First-principles data

1. monoclinic CaFeOS in P21: r²SCAN+rVV10 average volume per atom 17 Å³ per atom; vs observed: CaFeOS (P63mc): volume = 17.29 Å³/atom (293 K, diffraction)
2. tetragonal MgLa2 in P4/mmm: DFT-PBEsol formation energy from the elements 0.0 eV/atom
3. tetragonal BaGa3Si in I4mm: DFT-PBEsol lowest ω_opt(Γ) (< 0 if imaginary) 92.73 cm-1, basal-plane ρ_e-ph at room temperature 9.948 μΩ cm, c-axis electron-phonon resistivity at room temperature 57.09 μΩ cm, λ 0.251, electron mean free path (EMFP) at room temperature 17.23 nm
4. elpasolite Rb2KGaF6 in Fm-3m: DFT-PBEsol lowest ω_opt(Γ) (< 0 if imaginary) -56.35 cm-1
5. tetragonal AgZn2InSe4 in I-42m: PBEsol+D3(BJ) average volume per atom 25 Å³ per atom
6. tetragonal Sc2MnAgC in P4/mmm: r²SCAN+rVV10 DOS near E_F (about ±0.4 eV) 0.473 states/eV per atom, max. atomic spin moment m_s 3.076 Bohr magnetons
7. rhombohedral Pb3SnSTe3 in R3m, uniaxially strained by +2% along [0001]: hybrid DFT (HSE06) computed minimum direct energy gap 0.978 eV, elastic strain energy 1.106 meV per atom, applied uniaxial stress (σ > 0 for tension) 0.515 GPa
8. orthorhombic BeHg2Se3 in Cmc21: hybrid DFT (HSE06) mass per unit volume 7.328 g cm⁻³, avg. NN distance r_NN 2.377 Å, unit cell dimension a 12.30 Å, lattice parameter b 7.120 Å, unit-cell parameter c 6.699 Å, mean Se NN distance 2.236 Å
9. rhombohedral ZnCrF6 in R-3, uniaxially strained by +2.4% along [0001]: HISS average volume per atom 13 Å³ per atom
10. MoHgInF6 in P312: DFT (LDA) (remark: doubtful: it relaxed to a cell whose proportions differ from the given one's by over 8%) average volume per atom 18 Å³ per atom
11. trigonal Pt3S2Se4 in P-3m1: HSE06+D3(BJ) (remark: doubtful: it relaxed to a cell whose proportions differ from the given one's by over 8%; without LO-TO splitting) ω_max(Γ) 347 cm-1
12. cubic MgHfPd2 in Fm-3m: DFT-PBEsol (remark: without LO-TO splitting) ω_max(Γ) 269 cm-1
13. monoclinic SO3 in P21/c, +4.5% shear, axes [001] and [010]: r²SCAN+rVV10 elastic strain energy 0.798 meV per atom, τ 0.456 GPa
14. tetragonal Ti3MoRh2 in P4/mmm: r²SCAN+rVV10 DOS near E_F (about ±0.2 eV) 0.628 states/eV per atom
15. orthorhombic Ta3NbNi2 in Fmm2: OFR2 formation energy from the elements -0.2 eV/atom
16. MnTe in F-43m, on the lattice of MgTe: TM computed energy gap 0.2 eV; vs observed: MnTe (zincblende, F-43m): band gap = 3.2 eV (film)
17. tetragonal W3Mo in P4/nmm, using the Ta3Mo cell parameters: DFT-PBEsol basal-plane ρ_e-ph at room temperature 8.010 μΩ cm, c-axis electron-phonon resistivity at room temperature 9.029 μΩ cm, λ 0.337, electron mean free path (EMFP) at room temperature 12.52 nm
18. ScCu2Au2Sn in Imm2: PET-MAD-S 1.6 (machine-learned potential) formation energy from the elements -0.3 eV/atom
19. tetragonal TaPt2Al in P4/mmm: r²SCAN+rVV10 DOS near E_F (about ±0.2 eV) 0.605 states/eV per atom, mean Fermi speed 4.834 10⁵ m/s
20. monoclinic Pb4Se2STe in Cm, uniaxially strained by +1% along [001]: HISS+SOC (remark: doubtful: the k-points may have missed a band edge, or a crossing of bands) computed minimum direct energy gap 0.748 eV
21. K2RuO2F in P-3m1: BEEF-vdW formation energy from the elements -1.6 eV/atom
22. cubic BaSnO3: hybrid DFT (HSE06) average volume per atom 14 Å³ per atom; vs observed: volume = 13.87 Å³/atom (diffraction)
23. TaPd2 in Immm, +3.6% biaxial strain in the (001) plane: hybrid DFT (HSE06) (remark: without LO-TO splitting) ω_max(Γ) 212 cm-1
24. orthorhombic Sc3PS2 in Immm: DFT-PBEsol mass per unit volume 3.652 g cm⁻³, avg. NN distance r_NN 2.574 Å, unit cell dimension a 3.666 Å, lattice parameter b 5.178 Å, unit-cell parameter c 11.02 Å, mean distance d_avg of the 6 nearest atoms from the Sc site 2.593 Å